Computed values

NaNbO3 (R3m), +1.5% biaxial strain in the (0001) plane, other dimensions held | DFT-PBE (remark: doubtful) | mean distance to the nearest neighbour 2.025 Å
niobium mononitride (I4_1md), -0.75% biaxial strain in the (001) plane | DFT-PBE | lattice constant a 2.889 Å | lattice constant c 10.37 Å | density 8.211 g/cm³ | mean distance to the nearest neighbour 2.212 Å | shortest distance from N to its first shell of neighbours 2.212 Å | longest distance from N to its first shell of neighbours 2.263 Å [measured: unstrained NbN (fcc, Fm-3m): density = 8.47 g/cm³]
HfMo3N4 (P2/m), -2% biaxial strain in the (001) plane | DFT-PBE | density of states within about 0.2 eV of the Fermi level 0.431 states/eV per atom | energy relative to the unstrained cell 17.55 meV/atom | mean in-plane stress, positive in tension -13.70 GPa
Ru3Ir (Pmm2) | LDA (VWN) | density of states within about 0.2 eV of the Fermi level 0.811 states/eV per atom | mean Fermi velocity 5.821 10⁵ m/s
Te (P3221) | r2SCAN+D3(BJ) | computed band gap 0.87 eV [measured: Te (hexagonal, P3121): band gap = 0.32 eV (electrical conductivity)]
CuIr (P-6m2) | DFT-PBE | lowest optical phonon at the zone centre (negative if imaginary) 93.23 cm⁻¹
ScAl3C3 (P63/mmc), +2.25% biaxial strain in the (0001) plane | PET-OMAD-S (machine-learned potential) | volume 11.9 Å³/atom [measured: unstrained ScAl3C3 (P63/mmc): volume = 11.68 Å³/atom (diffraction)]
TaNbW2C2N2 (Pmm2) | DFT-PBEsol | density of states within about 0.2 eV of the Fermi level 0.142 states/eV per atom
MgSnO2 (P4mm) | DFT (LDA) (remark: doubtful) | hole mass (harmonic mean over directions) 1.615 m_e
Ge7C5 (R3) | PET-OMat-S (machine-learned potential) | volume 14.1 Å³/atom
W2MoO9 (Cmmm), +1% biaxial strain in the (001) plane | DFT-PBEsol | longest distance from O to its first shell of neighbours 1.922 Å | strain normal to the (001) plane -0.111 %
InGaO3 (R-3), +1.6% biaxial strain in the (0001) plane, other dimensions held | DFT-PBEsol | hole mass (harmonic mean over directions) 2.231 m_e | energy relative to the unstrained cell 7.748 meV/atom | mean in-plane stress, positive in tension 7.137 GPa
iridium triarsenide (Im-3) | HSEsol | computed smallest direct gap 0.754 eV
Mg2GeO2Se2 (Cm), -3% uniaxial strain along [010] | PET-OMAD-S (machine-learned potential) | energy relative to the unstrained cell 4.240 meV/atom | uniaxial stress, positive in tension -2.247 GPa
FePt2Mn (P4/mmm) | DFT-PBEsol (remark: not the ground state) | density 15.28 g/cm³ | mean distance to the nearest neighbour 2.662 Å | lattice constant a 3.844 Å | lattice constant c 3.684 Å | mean distance from the Mn site to its 12 nearest neighbours 2.681 Å
ScBN2 (P-6m2) | rev-vdW-DF2 | density 2.291 g/cm³ | mean distance to the nearest neighbour 1.828 Å | lattice constant a 3.166 Å | lattice constant c 6.999 Å | mean distance from the Sc site to its 3 nearest neighbours 1.828 Å
GaAl2Sb3 (P3m1) | WC (remark: doubtful: the gap is so narrow that the bands may be inverted) | electron effective mass 0.03 m_e
half-Heusler TiNiSi | SevenNet-0+D3(BJ) (machine-learned potential) | lowest optical phonon at the zone centre (negative if imaginary) 233.2 cm⁻¹
LaLuAl2O6 (P-3m1), +0.75% biaxial strain in the (11-20) plane | DFT-r2SCAN | lattice constant a 3.552 Å | lattice constant c 11.49 Å | density 6.188 g/cm³ | mean distance to the nearest neighbour 1.941 Å | shortest distance from Al to its first shell of neighbours 1.783 Å | longest distance from Al to its first shell of neighbours 1.804 Å
Sb2FeAlO6 (C2/m) | DFT-r2SCAN (remark: doubtful) | largest spin moment on one atom 2.345 μB
BaNi2P2 (I4/mmm), -1% biaxial strain in the (001) plane | DFT-r2SCAN | computed band gap 0.00 eV [measured: unstrained BaNi2P2 (122 type, I4/mmm): band gap = 0 eV (a metal, no gap)]
MnNi4Co5 (P3m1), -3% uniaxial strain along [1-100] | MEAM (force field) | volume 11.0 Å³/atom
GeBi3SbSe7 (P3m1) | r2SCAN+rVV10 | volume 27.4 Å³/atom
Sr4RuIrO8 (C2/m), -3% biaxial strain in the (010) plane | DFT-PBEsol | lattice constant a 12.81 Å | lattice constant b 3.977 Å | lattice constant c 7.515 Å | density 7.001 g/cm³ | mean distance to the nearest neighbour 2.058 Å | shortest distance from Ru to its first shell of neighbours 1.866 Å
Ta2NbMoC4 (Cm), +0.8% biaxial strain in the (001) plane | PET-OMAD-S (machine-learned potential) | energy relative to the unstrained cell 2.392 meV/atom | mean in-plane stress, positive in tension 4.348 GPa
In2GaTe2S2 (Pm), +3% uniaxial strain along [100] | DFT-r2SCAN | density of states within about 0.4 eV of the Fermi level 0.243 states/eV per atom
Sr2InTaO6 (C2/m), +3% biaxial strain in the (100) plane | DFT-PBE | lattice constant a 9.991 Å | lattice constant b 5.978 Å | lattice constant c 6.007 Å | density 6.550 g/cm³ | mean distance to the nearest neighbour 2.138 Å | shortest distance from Sr to its first shell of neighbours 2.572 Å
Ta4Ru2C3N3 (P-62m) | SevenNet-l3i5 (machine-learned potential) | volume 11.0 Å³/atom
titania (P3_221), +1.5% biaxial strain in the (0001) plane | PBEsol0 | computed band gap 5.73 eV [measured: unstrained TiO2 (phase not stated): band gap = 3.15 eV (approximate)]
HfSSe (P3m1), P3m1 order with 38% unlike pairs | PBE+D3(BJ) | lattice constant a 3.657 Å | lattice constant c 23.69 Å | density 7.009 g/cm³ | mean distance to the nearest neighbour 2.590 Å
WMoN2 (P-3m1), +2.25% shear strain between [1-100] and [0001] | PET-OMat-S (machine-learned potential) | energy relative to the unstrained cell 4.711 meV/atom | shear stress 6.405 GPa
2H-LiNbS2, at 4 GPa | HSE06@PBE | computed smallest direct gap 2.052 eV